Computed values

r²SCAN gives the point defect Cd_Ga in Au5Ga2Ge2 in C2/m (1/6 substitution) a cell parameter a of 13.07 Å, a b of 3.785 Å, a unit-cell edge length c of 8.659 Å, a doped-site bond distance d_avg, averaged over the 10 nearest neighbours of 2.959 Å and a volume change per atom of 0.637 %.

r²SCAN gives the point defect As_Sn (next to 1 Bi and 5 Sb) in Sn5BiSb4 in Fmmm (1/15 substitution) a cell parameter a of 6.145 Å, a b of 6.200 Å, a unit-cell edge length c of 30.89 Å and a volume change per atom of 0.018 %.

HSE gives CoPt3CuNi3 in C2 an electronic density of states near the Fermi level (within about 0.4 eV) of 0.304 states/eV per atom, a spin polarisation near the Fermi level of -35.33 % and a highest spin magnetic moment among all atomic sites of 2.378 μ_B.

GGA-PBEsol predicts that In2GaAlTe4 in I-42m has a V/N of 28.7 Å^3/atom.

HSE predicts that the point defect Co_Ni in trinickel nitride in P6322 (1/18 substitution) has an electronic density of states near the Fermi level (within about 0.4 eV) of 0.403 states/eV per atom.

r²SCAN gives the (10-10) surface of Sc3Cu4Si2 in P-62m (21.9 Å thick) an electron work function of 3.45 eV.

r²SCAN predicts that the neutral point defect Va_Fe in CaLaFe2O6 in R32 (40-atom simulation cell, with respect to the elemental phases) (remark: doubtful) has an E_form of 3.78 eV.

GGA-PBEsol gives Y3Ni2AuIn3 in P-62m a V/N of 20.5 Å^3/atom.

r²SCAN gives PdAgO2 in P2/m a minimum interatomic distance of 2.011 Å.

MS-PBEl predicts that FePd3 in R-3m has an electronic density of states near the Fermi level (within about 0.2 eV) of 0.855 states/eV per atom, a mean magnitude of the group velocity on the Fermi surface of 3.979 10⁵ m/s, a spin polarisation near the Fermi level of -41.08 % and a highest spin magnetic moment among all atomic sites of 3.212 μ_B. Experiment gives FePd3 (Cu3Au type, Pm-3m) an ordered moment of 2.86 μB (for Fe).

optB86b-vdW gives Ta substituting for Sn (3-fold site) in Sn3O4 in P21/c (1 in 12) a calculated maximum gap around the Fermi energy of 1.055 eV and a calculated HOMO-LUMO energy gap ΔEHL of 0.441 eV. Experiment gives Sn3O4 (P21/c) a band gap of 2.46 eV (powder, nanostructure, UV-vis diffuse reflectance).

MACE-MPA-0 (machine-learned potential) gives the (100) surface of Ag2GaBO4 in I-4 (12.1 Å thick) a surface energy γ of 0.85 J m-2.